Simulation summary

amorphous SiO<sub>2</sub> with 4.1 OH groups/nm², C atom (in C8H18N2W; bonded to N and 3 C; one of 2 alike) of the adsorbed product of the step O-H* + O-W(NtBu)2(NMe2)* → (O)2W(NtBu)2* + HNMe2 (earlier: W(NtBu)2(NMe2)2 binds at O-H and loses NMe2 as HNMe2), at a coverage of 0.69/nm²; r2SCAN on r2SCAN+rVV10 geometries (remark: one small patch, and a learned potential made the glass; the surface is metastable, as it has a lower form; the product may have lower forms); Bader effective charge of carbon in the ground state 0.43 e; Bader charge on core-ionised C, counting the hole's positive charge -0.69 e; Bader electron gain ΔN of the adsorbate in response to core ionization (overestimates the transferred charge) 0.12; range (max − min) of C 1s shifts over like atoms in the initial-state approximation 0.31 eV
sinoite (disilicon dinitride oxide), substitutional P impurity at the N site; DD-RSH-CAM (remark: the carriers may be the host's own; a charge may not be stable; the host's gap may be too wide); charge-state transition level (2+/+) referenced to the VBM 0.88 eV; charge-state transition level (2+/+) under the CBM 7.23 eV
Si–H oxidation in Si(GeH<sub>3</sub>)(SiH<sub>3</sub>)<sub>2</sub>–H (SiGe cluster model) by H<sub>2</sub>O<sub>2</sub>(aq), one-step oxidation, [etchant] = 1 M, 3 extra explicit H2O; B3LYP-D4/C-PCM (remark: this method missed its lab check; B3LYP-D4 and ωB97M-V disagree, so the saddle may be misplaced); Gibbs free energy rise ΔG (25 °C, between the two barrier-defining points of ωB97M-V) 134.5 kJ/mol
monoclinic gallium oxide, substitutional Mg impurity at the Ga site, energetically preferred configuration in each charge state; HSE (remark: not checked against measurements); relaxation volume for q = +1, E<sub>F</sub> at the VBM 5.8 Å3; relaxation volume in charge state +1 with the Fermi level at the conduction band minimum 13.2 Å3
Si0.5Ge0.5(100)-(2×1), with one H on each dimer atom, reaction Ge2H6 → GeH3* + GeH3* (opening one of the surface's Si-Ge bonds), 1.22 nm² cell, gas at 10 Pa; transition-state theory on r2SCAN+rVV10 (remark: this method missed its lab check on sticking probabilities; a lower path may exist; one random arrangement of the alloy; with estimated vibrations); log10(ν / s⁻¹) of the reaction out of the adsorbed state at 250 °C 12.4; log10 of the rate constant from the adsorbed state in s⁻¹ at 250 °C -10.9
2H-MoSe2 (P63/mmc), C on Se's site, with the pure elements as reservoirs; rev-vdW-DF2 with HSE06 band edges (remark: not checked against measurements); formation energy with the Fermi level at midgap 3.24 eV; thermodynamically stable charge state at E<sub>F</sub> = E<sub>VBM</sub> + E<sub>g</sub>/2 0.00 e
fcc Cu Σ17 [001](530) symmetric tilt GB; GGA-PBEsol (remark: the same calculation in r2SCAN missed its lab check); grain boundary energy 0.964 J/m^2
a-Si<sub>3</sub>N<sub>4</sub> (4.3 NH<sub>2</sub>/nm², 4.3 NH/nm²) after the reaction N-H* + MoOF<sub>4</sub> → N-MoOF<sub>3</sub>* + HF, reaction MoOF3* + H2 → MoHOF2* + HF, 1.16 nm² slab cell, gas phase at 10 Pa; transition-state theory on r2SCAN+rVV10 (remark: not checked against measurements; its edge-sharing tetrahedra may be unusually reactive; one patch of a glass that a learned potential made; the slab has a lower form; with estimated vibrations); Arrhenius activation energy for desorption of the gaseous product at 250 °C 0.51 eV; log10(ν<sub>des</sub> / s⁻¹) of the gaseous product at 250 °C 16.1; log10 of the first-order rate constant for desorption of the gaseous product in s⁻¹ at 250 °C 11.2
zirconium (Zr) (P6<sub>3</sub>/mmc), Si substituting for Zr at the I2 intrinsic stacking fault on (0001); r²SCAN; distance between silicon and its closest atom, for Si on the site nearest the fault plane 3.061 Å; Si nearest-neighbour distance far from the fault plane 3.059 Å; relaxation volume at a bulk-like site far from the fault plane -14.3 Å3
amorphous In2O3, In atom (bonded to 6 O; to 5 O without the defect; 2.61 Å from the defect) at interstitial H (charge -1; as a hydroxyl; nearest metals In at 2.6 Å, In at 2.7 Å, In at 3.0 Å, In at 3.1 Å and In at 3.2 Å); LAK on r2SCAN geometries (remark: such values missed their lab check, which had only other elements; a learned potential made the glass; it may ionize in a larger cell; metals trap two of the electrons, and in HSE06 such forms are almost never as stable as charge +1; includes a lasting rearrangement of the glass); ¹¹⁵In quadrupole coupling C_Q (eQV_zz/h) 123 MHz
hexagonal tungsten carbide; rev-vdW-DF2; cell volume per atom 10.5 Å^3/atom [observed: volume 10.38 Å³/atom (diffraction)]
Ga-Zn-O in the amorphous phase (Ga:Zn at. ratio 1:5), O atom (bonded to 3 Zn; 3.08 Å from the defect) at interstitial H (charge -1; as H on metal; nearest metals Zn at 1.6 Å, Zn at 1.8 Å, Zn at 1.9 Å, Zn at 3.3 Å and Zn at 3.4 Å); r²SCAN (remark: such values missed their lab check; a learned potential made the glass; usually not the lowest form at this charge); ¹⁷O quadrupolar coupling constant C_Q 4.57 MHz; η<sub>Q</sub> 0.81
amorphous 1:2:1 indium-gallium-zinc oxide, O atom (bonded to 1 In and 2 Ga; 3.07 Å from the defect) at an O vacancy (charge 0; the missing O was bonded to 1 In and 2 Ga; nearest metals In at 1.6 Å, Ga at 1.7 Å, Ga at 2.1 Å, Ga at 3.5 Å and Ga at 3.7 Å); LAK on r2SCAN geometries (remark: such values missed their lab check; a learned potential made the glass); ¹⁷O quadrupolar coupling constant C_Q 4.30 MHz
gaseous NFBr⁻, triplet, in loosely held pieces, anion of: bromofluoronitrogen; ωB97M-V//ωB97X-D3(BJ); E(singlet) − E(triplet) 0.26 eV
Li/1H-WS<sub>2</sub> monolayer with one upper-face S monovacancy (one Li atom, no substrate), binding site reached from above, in-plane periodic sheet, 80 atoms per cell excluding the adatom; r2SCAN+rVV10; HOMO level, with the atom-side vacuum level as zero -4.72 eV; E<sub>LUMO</sub> − E<sub>vac</sub> (atom side) -4.10 eV
PF* on Co/Si-terminated CoSi(100); r2SCAN+rVV10//rev-vdW-DF2 (remark: the same calculation in rev-vdW-DF2 missed its lab check; the slab's lower magnetic state isn't used); formation energy taking HF(g), PH<sub>3</sub>(g) and H<sub>2</sub>(g) as reference states -1.07 eV